DFT results

TaNbN2(010) [Imm2, no. 44] (4.3 Å thin film) was studied in HSE, where its theoretical bandgap energy equals 0.0 eV.
Within GGA-PBEsol, Li3Sc [Pm-3m, no. 221] is found to have a theoretical bandgap energy of 0.0 eV.
A (11-20) surface slab of MgZnSe2 (~8 Å slab cut parallel to the {110} planes of the cubic parent structure) was studied in HSE, where its theoretical bandgap energy equals 3.3 eV.
CoAl [C2/m] was studied in r²SCAN, where its theoretical bandgap energy equals 0.0 eV. Experiment gives CoAl (Pm-3m) a band gap of 0 eV (metallic, no gap).
Within revTPSS, K3TaNb2O9 [Amm2] is found to have a theoretical bandgap energy of 2.1 eV.
Within GGA-PBEsol, InAuPdSn(11-20) [P3m1, no. 156] (6.3 Å thin film) is found to have a theoretical bandgap energy of 0.0 eV.
The (11-20) surface of InGaN2 [R3m] (10.2 Å film) was studied in HSE06@PBE, where its theoretical bandgap energy equals 1.4 eV. When In0.5Ga0.5N (alloy, wurtzite, P63mc) is measured, the band gap is 1.75 eV (film, 295 K, optical absorption).
Within HSE06@PBE, SnSiO4(100) [P-42_1m, no. 113] (8.9 Å thin film) is found to have a theoretical bandgap energy of 3.7 eV.
Within revPBE, RuIr [P-6m2] is found to have a theoretical bandgap energy of 0.0 eV.
Within PBEsol+U, Li2TiO3(010) [Immm, no. 71] (3.9 Å thin film) is found to have a theoretical bandgap energy of 3.7 eV.
Within GGA-PBEsol, the (001) surface of Zn [Fm-3m] (9.6 Å film) is found to have a theoretical bandgap energy of 0.0 eV. When bulk Zn (P63/mmc) is measured, the band gap is 0 eV (a metal, no gap).
Within r²SCAN, ZnSnO3 [C2/m, no. 12] is found to have a theoretical bandgap energy of 1.1 eV. Experiment gives ZnSnO3 (phase not stated) a band gap of 3.5 eV (1e+20 carriers per cm³).
BiInSe3 [R3m] was studied in PBEsol+D3(BJ), where its theoretical bandgap energy equals 0.6 eV. Experiment gives BiInSe3 (alloy, R-3m) a band gap of 0.85 eV (film, optical).
Within GGA-PBE, WMo(001) [Pmmm, no. 47] (6.7 Å thin film) is found to have a theoretical bandgap energy of 0.0 eV.
The (001) surface of MoSi2-type Au2Al [I4/mmm] (13.1 Å film) was studied in GGA-PBE, where its theoretical bandgap energy equals 0.0 eV. In the lab, bulk Au2Al (phase not stated) shows a band gap of 0 eV (metallic, no gap).
Within GGA-PBE, the (10-10) surface of AlGa2N3 [P-3m1] (7.7 Å film) is found to have a theoretical bandgap energy of 0.0 eV. When AlGa2N3 (alloy, P63mc) is measured, the band gap is 4.09 eV (film, photoluminescence peak).